DFT results

formula; space group; case; theory; remark; result; experimental value
Pu2Co; P-62m; +3.6% biaxial strain in the (0001) plane, other dimensions held; PBEsol; doubtful; "DOS within ~0.2 eV of EF 3.764 states/eV per atom; spin polarization near EF 75.57 %; highest spin moment of any atom 4.928 μB; elastic strain energy 25.70 meV per atom; mean in-plane stress (negative in compression) 5.025 GPa"; -
RuFe2ZnC; P4/mmm; at 5 GPa; PBEsol; -; "DOS within ~0.2 eV of EF 0.704 states/eV per atom; spin polarization near EF -35.07 %; highest spin moment of any atom 1.817 μB; spin-orbit-induced magnetic anisotropy energy (positive for an easy axis) 0.196 meV per atom; Ku 2.849 MJ/m³; orbital moment of the most magnetic element 0.055 μB"; -
Pt2RhCoAl4; Cmmm; -; SevenNet-l3i5 (machine-learned potential); -; "polycrystalline shear modulus in the Voigt-Reuss-Hill approximation 48.49 GPa; modulus of elasticity (Hill average) 133.3 GPa; ν (Hill average) 0.374; speed of sound (longitudinal, polycrystalline) 4.919 km/s; transverse wave speed cT in a polycrystalline solid 2.204 km/s; θD from the mean sound velocity 309.2 K"; -
V2B; I4/mcm; -; LDA; -; computed electronic band gap 0.00 eV; -
Mg2Zn4Se5S; P1; -; HSE06; -; atomic volume 23.6 Å³/atom; -
Ga3Sn2; R-3m; -; PBEsol; -; ΔEf 0.05 eV per atom; -
Cl (chlorine); Cmce; -; LDA; doubtful: it relaxed to a cell whose proportions differ from the given one's by over 8%; computed electronic band gap 1.82 eV; -
cubic PbTiO3; Pm-3m; -; RPA@r2SCAN; -; ΔEf -2.47 eV per atom; PbTiO3 (P4mm): formation enthalpy = -1194 kJ/mol (298 K, Kubaschewski's thermochemical tables)
Na2CdPb; Cmcm; -; PET-MAD-S 1.6 (machine-learned potential); -; "polycrystalline shear modulus in the Voigt-Reuss-Hill approximation 10.76 GPa; modulus of elasticity (Hill average) 26.99 GPa; ν (Hill average) 0.254; speed of sound (longitudinal, polycrystalline) 2.509 km/s; transverse wave speed cT in a polycrystalline solid 1.441 km/s; θD from the mean sound velocity 154.6 K"; -
WMoSi4C6; P3m1; -; PBEsol; -; atomic volume 11.1 Å³/atom; -
Ba3Ag2P4; C2/m; -; PET-OMat-S (machine-learned potential); -; atomic volume 25.8 Å³/atom; -
K2ScTlCl6; R3; R3 order with 30% unlike pairs; HSE06; -; ΔEf -1.99 eV per atom; -
CsTaBr6 (cesium hexabromotantalate(V)); C2/m; -; r²SCAN; -; ΔEf -1.49 eV per atom; -
V2Ni3; Cmcm; -; PET-OMat-S (machine-learned potential); without LO-TO splitting; highest optical phonon frequency at Γ 277 cm⁻¹; -
MgLa2GeO6; R-3; -; r²SCAN; -; atomic volume 11.7 Å³/atom; -
Cs4Ag2PAs; Amm2; -1.6% biaxial strain in the (100) plane; PBEsol; -; "directional harmonic mean hole mass ⟨1/mh*⟩⁻¹ 0.837 m_e; elastic strain energy 2.180 meV per atom; mean in-plane stress (negative in compression) -0.625 GPa"; -
Ta2Cr3C2N3; P3m1; -; r²SCAN; -; atomic volume 9.4 Å³/atom; -
C8H7BrO2; P-1; -; rVV10; -; electron band mass 6.04 m_e; -
Hf2SnS5Se; P3m1; +3% biaxial strain in the (0001) plane, other dimensions held; TASK; -; electron band mass 0.63 m_e; -
LaFe2Si2N; Cmmm; -; PBEsol; not the ground state; computed electronic band gap 0.00 eV; -
Mo3Se2Te4; P-6m2; -; r2SCAN+rVV10; -; "a-axis length 3.457 Å; c 21.45 Å; theoretical density 7.153 g/cm^3; mean nearest-neighbor separation 2.658 Å"; -
tetradymite-type Bi2Te2Se; -; +0.75% uniaxial strain along [1-100]; rVV10; doubtful: the gap is so narrow that the bands may be crossed or inverted; computed electronic band gap 0.04 eV; Bi2Te2Se (R-3m): band gap = 0.3 eV (n-type)
Sr2Pt3AuSn4; P-4m2; -; PBEsol; -; computed electronic band gap 0.00 eV; -
C10H4Br2N4S4; P21/c; at 3 GPa; HISS; -; computed electronic band gap 1.99 eV; -
CrCoGe; P63/mmc; -; PBEsol; -; "DOS within ~0.2 eV of EF 1.039 states/eV per atom; spin polarization near EF 25.52 %; highest spin moment of any atom 1.643 μB; spin-orbit-induced magnetic anisotropy energy (positive for an easy axis) -0.009 meV per atom; Ku -0.120 MJ/m³; orbital moment of the most magnetic element -0.008 μB"; -
Hf2MnCo3; R-3m; -; LDA; -; "DOS within ~0.2 eV of EF 1.114 states/eV per atom; spin polarization near EF 7.98 %; polycrystalline shear modulus in the Voigt-Reuss-Hill approximation 98.94 GPa; modulus of elasticity (Hill average) 258.5 GPa; elastic stiffness constant C11 364.2 GPa; elastic stiffness constant C12 123.1 GPa"; -
MoFeB2; Pnma; -; SevenNet-l3i5 (machine-learned potential); -; atomic volume 9.3 Å³/atom; -
Ca2PbCl6; P-31m; -; LDA; -; atomic volume 26.7 Å³/atom; -
Y2CoFeCSi2; Cm; -; PET-OMat-S (machine-learned potential); -; ΔEf -0.73 eV per atom; -
Cu4CdHgCl8; Amm2; -; GFN1-xTB (tight binding); without LO-TO splitting; highest optical phonon frequency at Γ 259 cm⁻¹; -
Si5Ge4Sn; Imm2; -; HSE06; -; atomic volume 22.4 Å³/atom; -
WTiCo8Al2; P3m1; -; EAM (force field); -; wavenumber of the lowest-lying optical phonon at the Brillouin zone centre (negative if imaginary) 35.70 cm⁻¹; -